Compound & Space group & Case & Functional & Result & observed \\
\hline
ordered Mg0.5Hg0.5S & No. 115 & [001] axis strained uniaxially by -1% & DFT (PBEsol) & C13 51.98 GPa; C33 63.04 GPa; C44 23.94 GPa; strain-induced change in total energy 0.169 meV/atom; applied uniaxial stress (σ > 0 for tension) -0.228 GPa; Voigt-Reuss-Hill Poisson ratio ν_VRH 0.372 & - \\
Mo3 Nb1 & No. 123 & - & r2SCAN meta-GGA & C13 144.9 GPa; C33 454.2 GPa; C44 85.12 GPa; orientationally averaged unscreened plasma frequency 7.646 eV; ħω_p,ab 7.664 eV; c-axis unscreened plasma energy 7.611 eV & - \\
N2 Ta1 V1 & No. 187 & - & DFT (PBEsol) & C13 196.3 GPa; C33 683.1 GPa; C44 193.6 GPa; orientationally averaged unscreened plasma frequency 3.014 eV; ħω_p,ab 2.842 eV; c-axis unscreened plasma energy 3.332 eV & - \\
Ta1 Ti1 W2 & No. 123 & - & r2SCAN meta-GGA & C13 189.9 GPa; C33 312.0 GPa; C44 66.80 GPa; orientationally averaged unscreened plasma frequency 7.944 eV; ħω_p,ab 7.868 eV; c-axis unscreened plasma energy 8.095 eV & - \\
2H-SnS2 & P-3m1 & -3% biaxial strain in the (0001) plane & PBE+D3(BJ) & C13 14.54 GPa; C33 34.48 GPa; C44 8.70 GPa; strain-induced change in total energy 20.79 meV/atom; average in-plane stress (tensile positive) -5.035 GPa; Voigt-Reuss-Hill Poisson ratio ν_VRH 0.262 & unstrained SnS2 (2H (also labelled 1T), trigonal berndtite, P-3m1): C33 39 GPa (single crystal, 295 K, rho*v_L^2 from time-domain Brillouin scattering velocity) \\
C1 Hf2 N1 & No. 123 & - & DFT (PBEsol) & C13 108.4 GPa; C33 607.2 GPa; C44 184.8 GPa; Voigt-Reuss-Hill Poisson ratio ν_VRH 0.198; polycrystalline longitudinal elastic wave velocity v_l 6.390 km s⁻¹; transverse wave speed c_T in a polycrystalline solid 3.920 km s⁻¹ & - \\
N1 W1 Zr1 & No. 156 & - & DFT (PBEsol) & C13 178.8 GPa; C33 439.6 GPa; C44 109.4 GPa; orientationally averaged unscreened plasma frequency 4.984 eV; ħω_p,ab 4.799 eV; c-axis unscreened plasma energy 5.334 eV & - \\
Al1 B1 P2 & No. 115 & - & DFT (PBEsol) & C13 74.20 GPa; C33 237.7 GPa; C44 87.96 GPa; Voigt-Reuss-Hill Poisson ratio ν_VRH 0.234; hardness (Vickers, empirical estimate) 11.31 GPa; polycrystalline longitudinal elastic wave velocity v_l 9.036 km s⁻¹ & - \\
Ag2 Sc1 & No. 139 & - & DFT (PBEsol) & C13 74.78 GPa; C33 182.9 GPa; C44 55.67 GPa; Voigt-Reuss-Hill Poisson ratio ν_VRH 0.328 & - \\
Au1 Pt1 & No. 123 & - & DFT (PBEsol) & C13 202.1 GPa; C33 257.6 GPa; C44 47.53 GPa; orientationally averaged unscreened plasma frequency 7.001 eV; ħω_p,ab 7.205 eV; c-axis unscreened plasma energy 6.573 eV & - \\
nickeline (NiAs) & No. 194 & P = 2 GPa & DFT (PBEsol) & C13 120.6 GPa; C33 254.6 GPa; C44 69.19 GPa; Voigt-Reuss-Hill Poisson ratio ν_VRH 0.349; polycrystalline longitudinal elastic wave velocity v_l 5.417 km s⁻¹; transverse wave speed c_T in a polycrystalline solid 2.610 km s⁻¹ & - \\
Al3PAs2 & P3m1 & - & DFT (PBEsol) & C13 40.74 GPa; C33 149.0 GPa; C44 36.47 GPa; Voigt-Reuss-Hill Poisson ratio ν_VRH 0.271; hardness (Vickers, empirical estimate) 6.261 GPa; polycrystalline longitudinal elastic wave velocity v_l 6.345 km s⁻¹ & - \\